formula  space group  system  method  remark  highest phonon wavenumber at q = 0 (without LO–TO splitting) [cm-1]  lab value
fluorite PrO2  Fm-3m  -  PBEsol  without LO-TO splitting  435  -
ordered Sn0.75Si0.25O2  Immm  -  PBEsol  without LO-TO splitting  797  -
magnesium silicon nitride  R3m  -  PET-OMat-S (machine-learned potential)  without LO-TO splitting  1019  MgSiN2 (wurtzite-derived orthorhombic, Pna21): highest zone-centre phonon 1026 cm⁻¹ (powder, Raman)
ordered Sc0.25In0.25Al0.5N  P3m1  at p = 1.5 GPa  r2SCAN  without LO-TO splitting  784  -